DFT results

[HSE] cubic BAs in F-43m: volume = 13.6 Å³ per atom [experimental value: volume 13.63 Å³/atom (diffraction)]
[BEEF-vdW] tetragonal CsPb2Br5 in I4/mcm: volume = 38.0 Å³ per atom
[SCAN] bowieite (dirhodium trisulfide): volume = 15.7 Å³ per atom [experimental value: volume 15.54 Å³/atom (diffraction)]
[GGA-PBEsol] rock-salt manganous oxide: volume = 10.4 Å³ per atom [experimental value: volume 10.99 Å³/atom (diffraction)]
[r²SCAN] α-lithium metaborate: volume = 9.2 Å³ per atom [experimental value: volume 9.26 Å³/atom (diffraction)]
[r²SCAN] Sr2SnSe5 in P21212: volume = 27.6 Å³ per atom [experimental value: volume 26.99 Å³/atom (293 K, diffraction)]
[rev-vdW-DF2] CsGdZnTe3 in Cmcm: volume = 36.0 Å³ per atom [experimental value: volume 35.98 Å³/atom (153 K, diffraction)]
[RPBE] NdScO3 in Pnma: volume = 13.6 Å³ per atom [experimental value: volume 12.91 Å³/atom (diffraction)]